First-principles data

## Ru(HF2)F4 [P-1]
r²SCAN+rVV10 results
ΔE to next VB (same spin): 0.38 eV

## monoclinic CuAs₂O₆ [C2/c]
DFT-r2SCAN results
distance to the convex hull: 28 meV per atom
cohesive energy: 4.09 eV atom⁻¹
volumetric mass density: 4.48 g/cm^3

## tetragonal Ag₂GaAlS₄ [I4̄]
r²SCAN shifted to the HSE06 gap results
n(E ⊥ c) at 589 nm: 2.48
refractive index at 589 nm for light polarized along c: 2.43

## tetragonal CuZn₂Ga₈ [P4/mmm]
DFT-r2SCAN results
ω_p: 9.14 eV
root-mean-square Fermi velocity: 12.7 ×10⁵ m/s
λ × ρ_0: 7.81 ×10⁻¹⁶ Ω m²
smallest intraband plasma frequency: 8.32 eV
maximum plasma frequency: 9.53 eV
ρ × λ (best axis): 7.26 ×10⁻¹⁶ Ω m²

## TaMoB3 [Cmcm]
DFT-r2SCAN results
elastic stiffness C11: 522 GPa
elastic stiffness C12: 214 GPa
elastic stiffness C13: 197 GPa
elastic stiffness C22: 577 GPa
elastic stiffness C23: 155 GPa
elastic stiffness C33: 625 GPa

## tetragonal Hf₂CrRh [P4/mmm]
DFT-r2SCAN results
remark: metallic, and in good metals electrons carry most of the heat
bulk modulus divided by modulus of rigidity: 2.11
compressional wave velocity: 4.58 km/s
speed of sound (transverse waves): 2.46 km/s
v_m: 2.75 km/s
Debye temperature θ_D: 319 K
minimum lattice thermal conductivity: 0.80 W/(m·K)

## tetragonal Ir₂TaAl [I4/mmm]
DFT-r2SCAN results
average volume per atom: 15.0 Å^3/atom

## monoclinic BaSiS₃ [C2/c]
r²SCAN+rVV10 shifted to the HSE06 gap results
a-axis refractive index at 589 nm: 2.09
n (E ∥ b, λ = 589 nm): 2.09
refractive index at 589 nm normal to the ab plane: 2.18

## Ir2Pt3 [R-3m]
DFT-r2SCAN results
theoretical bandgap: 0.00 eV

## orthorhombic NaB₃H₈ (sodium octahydridotriborate) [Pmn2₁]
r²SCAN+rVV10 results
average volume per atom: 8.0 Å^3/atom
experimental value: volume = 8.70 Å³/atom (173 K, diffraction)

## CaCu2GaF8 [C2/m]
r²SCAN+U results
ω_p: 0.67 eV
root-mean-square Fermi velocity: 0.64 ×10⁵ m/s
λ × ρ_0: 77.0 ×10⁻¹⁶ Ω m²
smallest intraband plasma frequency: 0.25 eV
maximum plasma frequency: 0.83 eV
ρ × λ (best axis): 48.0 ×10⁻¹⁶ Ω m²

## hexagonal Ta₄C₂SbAs [P6̄m2]
DFT-r2SCAN results
V_zz at the C nucleus: 0.13 ×10²¹ V/m²
η_Q(C): 0.00
V_zz at the Sb nucleus: -11.0 ×10²¹ V/m²
η_Q(Sb): 0.00
Sb quadrupolar coupling magnitude: 145 MHz
frequency of the uppermost Sb NQR line: 43.4 MHz

## rhombohedral Fe₃V₂W(PO₄)₆ [R3]
r²SCAN+U results
Fe 3d orbital occupancy per atom: 5.6
normalized first moment of the occupied Fe 3d projected density of states about the VBM: -7.50 eV
V 3d orbital occupancy per atom: 3.4
normalized first moment of the occupied V 3d projected density of states about the VBM: -0.88 eV
W 5d orbital occupancy per atom: 3.3
normalized first moment of the occupied W 5d projected density of states about the VBM: -6.30 eV

## tetragonal Y₂O₂Te (yttrium oxytelluride) [I4/mmm]
DFT-r2SCAN results
Y 4d orbital occupancy per atom: 1.4
normalized first moment of the occupied Y 4d projected density of states about the VBM: -4.09 eV
O 2p orbital occupancy per atom: 4.9
normalized first moment of the occupied O 2p projected density of states about the VBM: -4.10 eV
Te 5s orbital occupancy per atom: 1.7
normalized first moment of the occupied Te 5s projected density of states about the VBM: -10.58 eV

## tetragonal MgGa₂SiAs₄ [I4̄2m]
DFT-r2SCAN results
m_e*: 0.13 m_0

## tetragonal HfTaGe [I4/mmm]
DFT-r2SCAN results
theoretical band-gap energy (incl. SOC): 0.00 eV